Calculated properties

LAK gives calcite-type CoCO3 (remark: in its own antiferromagnetic order) a total magnetic moment per atom of 0.00 μ_B/atom.
BLYP predicts that L12 Pt3Lu has a total magnetic moment per atom of 0.00 μ_B/atom.
revPBE predicts that A15 PbNb3 (Pm-3n) has a total magnetic moment per atom of 0.00 μ_B/atom.
RPBE predicts that Ni3Si (Pm-3m) has a total magnetic moment per atom of 0.00 μ_B/atom.
LDA predicts that MgZn2-type Ru2Gd has a total magnetic moment per atom of 2.29 μ_B/atom. As measured, it has a saturation moment per atom of 2.1 μB (MgZn2 type, 0 K).
r²SCANh predicts that CuGd2O4 (I4/mmm) (remark: in its own antiferromagnetic order) has a total magnetic moment per atom of 0.00 μ_B/atom.
HSEsol predicts that Eu3Sb4S9 (Pnma) has a total magnetic moment per atom of 1.31 μ_B/atom.
MS2 gives XA-type CoFe2Si a total magnetic moment per atom of 1.25 μ_B/atom. Experimentally, it has a saturation moment per atom of 1.3 μB (polycrystal, 1.8 K, SQUID magnetometry).
revPBE+D3 gives C14 Mn2Ta (remark: in its own antiferromagnetic order) a total magnetic moment per atom of 0.00 μ_B/atom.
revPBE predicts that Nb (Im-3m) has a total magnetic moment per atom of 0.00 μ_B/atom.
r²SCAN+D4 gives L21-AlTiNi2 a total magnetic moment per atom of 0.00 μ_B/atom.
vdW-DF2 gives L10 FePt (P4/mmm) a total magnetic moment per atom of 1.66 μ_B/atom. When FePt (P4/mmm) is measured, the net moment is 1.7 μB/atom.